DFT results

Mo4TeSSe6 (Cm) was studied in r2SCAN+rVV10, where its atomic volume equals 20.9 Å3/atom.
Al2AuAgSe4 (I-4, no. 82) was studied in r2SCAN+D3(BJ), where its atomic volume equals 24.0 Å3/atom.
Within optB86b-vdW, Pb3MgS3Se (R3m, no. 160) is found to have an atomic volume of 24.7 Å3/atom.
Within rVV10, WSTe (P-3m1, no. 164) is found to have an atomic volume of 22.4 Å3/atom.
MgPbSSe (R3m, no. 160) was studied in LDA, where its atomic volume equals 22.2 Å3/atom.
Within vdW-DF-cx, SnTlBr3 (R3c, no. 161) (remark: doubtful: it relaxed to a cell whose proportions differ from the given one's by over 8%) is found to have an atomic volume of 35.8 Å3/atom.
BaSrO4 (Pmmn) (2 + 2 superlattice) was studied in r2SCAN+D3(BJ)-ATM, where its atomic volume equals 16.7 Å3/atom.
Measurements on V3B4 (Immm) find a volume of 8.62 Å³/atom (295 K, diffraction). V3B4 (Immm, no. 71) was studied in LDA, where its atomic volume equals 8.2 Å3/atom.
B3N2As (P3m1, no. 156) (pressurized to 6 GPa) was studied in r2SCAN, where its atomic volume equals 8.1 Å3/atom.
As measured, Ti3Sb (Pm-3n) has a volume of 17.76 Å³/atom (diffraction). Within r2SCAN, cubic Ti3Sb is found to have an atomic volume of 17.6 Å3/atom.
Ga2AlAg3O6 (C2/m, no. 12) (uniaxial [001] strain of +1%) was studied in CHGNet 0.3.0 (machine-learned potential), where its atomic volume equals 12.2 Å3/atom.
Within PBEsol, Al4V4NbTa3 (Pmm2, no. 25) is found to have an atomic volume of 15.2 Å3/atom.
Within PBEsol, ordered Sn0.125Si0.375Ge0.5 (P3m1, no. 156) (pressurized to 1.5 GPa) is found to have an atomic volume of 22.5 Å3/atom.
Within LDA, Y3AsTe2 (P-3m1, no. 164) (biaxially strained by -0.75% in the (0001) plane) is found to have an atomic volume of 25.8 Å3/atom.
In the lab, unstrained Ba2SnO4 (I4/mmm) shows a volume of 16.17 Å³/atom (diffraction). Within MACE-MPA-0 (machine-learned potential), K2NiF4-type dibarium stannate (uniaxial [110] strain of +2%) is found to have an atomic volume of 17.2 Å3/atom.
Within r2SCAN+rVV10, indium(II) selenide (C2/m, no. 12) (biaxially strained by -0.75% in the (100) plane) (remark: doubtful: it relaxed to a cell whose proportions differ from the given one's by over 8%) is found to have an atomic volume of 26.3 Å3/atom.
ZnFeY2C (P4/mmm, no. 123) (uniaxial [110] strain of +1.2%) was studied in HSE06, where its atomic volume equals 17.8 Å3/atom.
Sc2TiPd3 (P2/m) was studied in PBEsol, where its atomic volume equals 16.8 Å3/atom.
Zr3B4 (Immm, no. 71) was studied in PBEsol, where its atomic volume equals 11.8 Å3/atom.
Within PBEsol, Al4GaInN3P3 (Cm, no. 8) (uniaxial [100] strain of +1.5%) is found to have an atomic volume of 15.8 Å3/atom.
Within HSEsol, PtAl5 (I4/mcm) is found to have an atomic volume of 16.6 Å3/atom.
PbSr4Te3Se2 (Cm, no. 8) was studied in MACE-MPA-0 (machine-learned potential), where its atomic volume equals 34.8 Å3/atom.
Nb2MoTaTi2C6 (C2, no. 5) was studied in PBEsol, where its atomic volume equals 10.5 Å3/atom.
As measured, ZrP (Fm-3m) has a volume of 18.30 Å³/atom (diffraction). Within MS0, ZrP (Fm-3m) is found to have an atomic volume of 18.5 Å3/atom.
Within SOGGA11, AgCuZnSiSe4 (I-4) is found to have an atomic volume of 23.1 Å3/atom.
Within SevenNet-l3i5 (machine-learned potential), Mo2TiSiC4 (P3m1, no. 156) (remark: doubtful: it relaxed to a cell whose proportions differ from the given one's by over 8%) is found to have an atomic volume of 12.2 Å3/atom.
Within PET-OMAD-S (machine-learned potential), Si2Ge3 (Imma) is found to have an atomic volume of 21.5 Å3/atom.
InSc3Cd2O8 (R-3m, no. 166) was studied in PBEsol, where its atomic volume equals 13.1 Å3/atom.
WSiO4 (I41md, no. 109) was studied in MACE-MPA-0 (machine-learned potential), where its atomic volume equals 10.2 Å3/atom.
Within r2SCAN+SOC, AlIn3P3N (Pmm2, no. 25) is found to have an atomic volume of 21.1 Å3/atom.
CuAu2Pt (Cmmm, no. 65) was studied in HSE06, where its atomic volume equals 15.7 Å3/atom.
Within r2SCAN, RbLiCl2 (P4/nmm) (+1.6% uniaxial strain along [001]) is found to have an atomic volume of 26.4 Å3/atom.